MnP-type NiSi in Pnma, -0.5% biaxial strain in the (001) plane by r2SCAN meta-GGA -> lattice constant a 5.117 angstrom, unit-cell parameter b 3.293 angstrom, lattice parameter c 5.617 angstrom, theoretical density 6.090 g cm⁻³, mean nearest-neighbour distance 2.261 angstrom, shortest Ni–X distance (X in the first shell) 2.261 angstrom [experiment: NiSi (Pnma): a = 5.15, b = 3.35, c = 5.6 Å (powder, X-ray diffraction, on the paper's own axes); unstrained NiSi (orthorhombic, Pnma): density 5.92 g/cm³ (theoretical density)]